DFT results

We ran rSCAN on CrB-type NbB in Cmcm (+2.25% biaxial strain in the (001) plane, other dimensions held) and found that its average DOS within approximately ±0.2 eV of the Fermi level is 0.251 states/eV per atom, its ⟨v_F⟩ is 5.753 10⁵ m/s, its strain energy per atom is 21.94 meV/atom and its mean biaxial stress (tension positive) is 13.15 GPa.

When AlPd2Y in P6_3/mmc (biaxially strained by +1% in the (0001) plane) is calculated with DFT-PBEsol, the average DOS within approximately ±0.2 eV of the Fermi level is 0.558 states/eV per atom, the strain energy per atom is 2.225 meV/atom and the mean biaxial stress (tension positive) is 2.011 GPa.

When Li in I4/mmm is calculated with DFT-PBEsol, the average DOS within approximately ±0.2 eV of the Fermi level is 0.498 states/eV per atom, the ⟨v_F⟩ is 7.953 10⁵ m/s, the Voigt–Reuss–Hill shear modulus is 5.68 GPa, the VRH Young's modulus is 14.97 GPa, the single-crystal elastic constant C11 is 26.19 GPa and the single-crystal elastic constant C12 is 2.68 GPa. Experimentally, Li (Im-3m) has a Young's modulus of 10.7 GPa (298 K, Hill average of elastic constants measured by nanoindentation). Experimentally, Li (bcc, Im-3m) has a shear modulus of 4.24 GPa (298 K).

When PdPtCo2 in Pmmm is calculated with N12, the average DOS within approximately ±0.2 eV of the Fermi level is 1.175 states/eV per atom, the ⟨v_F⟩ is 3.042 10⁵ m/s, the spin polarization ratio near the Fermi energy is -71.26 % and the largest atomic spin magnetic moment is 1.752 Bohr magnetons.

When Bi4Cu2Ag in R-3m is calculated with hybrid DFT (HSE06), the average DOS within approximately ±0.2 eV of the Fermi level is 0.388 states/eV per atom.

When Sr2RuFeO6 in C2/m (-1% uniaxial strain along [100]) is calculated with DFT-PBEsol (remark: doubtful: two programs disagree under PBEsol), the average DOS within approximately ±0.2 eV of the Fermi level is 0.480 states/eV per atom, the spin polarization ratio near the Fermi energy is 25.07 %, the largest atomic spin magnetic moment is 2.701 Bohr magnetons and the strain energy per atom is 0.505 meV/atom.

When Mg3Pd4Ga2 in P-3m1 is calculated with HSE12, the average DOS within approximately ±0.2 eV of the Fermi level is 0.276 states/eV per atom.

We ran GAM on Fe3NiSi4 in R3 (at 7.5 GPa) and found that its average DOS within approximately ±0.2 eV of the Fermi level is 0.524 states/eV per atom, its spin polarization ratio near the Fermi energy is -68.62 % and its largest atomic spin magnetic moment is 0.787 Bohr magnetons.

When SnIn2Cu4 in R-3m (P = 12 GPa) is calculated with rSCAN, the average DOS within approximately ±0.2 eV of the Fermi level is 0.314 states/eV per atom.

We ran DFT (LDA) on Ti4CoAl3 in Cm (+1% biaxial strain in the (001) plane) and found that its average DOS within approximately ±0.2 eV of the Fermi level is 0.971 states/eV per atom.

We ran DFT (r2SCAN) on Al2In3N3Sb2 in Imm2 and found that its average DOS within approximately ±0.2 eV of the Fermi level is 0.171 states/eV per atom.

When WNb2S2Se4 in P3m1 is calculated with HSE06+D3(BJ), the average DOS within approximately ±0.2 eV of the Fermi level is 0.384 states/eV per atom.

We ran DFT-PBEsol on In2Au2Sb in P3m1 (P = 3 GPa) and found that its average DOS within approximately ±0.2 eV of the Fermi level is 0.389 states/eV per atom.

We ran DFT (r2SCAN) on IrRuO4 in Cmmm (+3% axial strain along [010] at fixed cross-section) and found that its average DOS within approximately ±0.2 eV of the Fermi level is 0.462 states/eV per atom and its applied uniaxial stress (σ > 0 for tension) is 13.83 GPa.

When L12 Ru3Nb is calculated with vdW-DF3-opt1, the average DOS within approximately ±0.2 eV of the Fermi level is 1.139 states/eV per atom and the ⟨v_F⟩ is 4.749 10⁵ m/s.

We ran r²SCAN+rVV10 on PtTaCl6 in C2/m and found that its average DOS within approximately ±0.2 eV of the Fermi level is 0.386 states/eV per atom.

When Ni7Ge in P-6m2 (+3.6% biaxial strain in the (0001) plane) is calculated with PBEsol+SOC, the average DOS within approximately ±0.2 eV of the Fermi level is 1.582 states/eV per atom, the largest atomic spin magnetic moment is 0.624 Bohr magnetons and the maximum on-site orbital magnetic moment (absolute value) is 0.079 Bohr magnetons.

When AlMg2Si2 in Immm is calculated with optB88-vdW, the average DOS within approximately ±0.2 eV of the Fermi level is 0.348 states/eV per atom.

When NiIr in I4_1/amd is calculated with HISS, the average DOS within approximately ±0.2 eV of the Fermi level is 0.632 states/eV per atom and the ⟨v_F⟩ is 5.031 10⁵ m/s.

We ran DFT-PBEsol on RuO2 in P42/mnm (+4.5% shear strain between [110] and [001]) and found that its average DOS within approximately ±0.2 eV of the Fermi level is 0.588 states/eV per atom, its strain energy per atom is 7.480 meV/atom and its shear component of the stress tensor is 5.183 GPa.

We ran DFT-PBEsol on CrSi in P213 (-4.5% uniaxial strain along [110], other dimensions held) and found that its average DOS within approximately ±0.2 eV of the Fermi level is 1.007 states/eV per atom, its strain energy per atom is 33.49 meV/atom and its applied uniaxial stress (σ > 0 for tension) is -20.92 GPa.

When CuIrHf in Cmcm is calculated with OFR2, the average DOS within approximately ±0.2 eV of the Fermi level is 0.570 states/eV per atom.

When BeHg2Te3 in P-3m1 is calculated with LAK, the average DOS within approximately ±0.2 eV of the Fermi level is 0.599 states/eV per atom.

We ran DFT (r2SCAN) on SnPbCu2La2 in P-6m2 and found that its average DOS within approximately ±0.2 eV of the Fermi level is 0.259 states/eV per atom.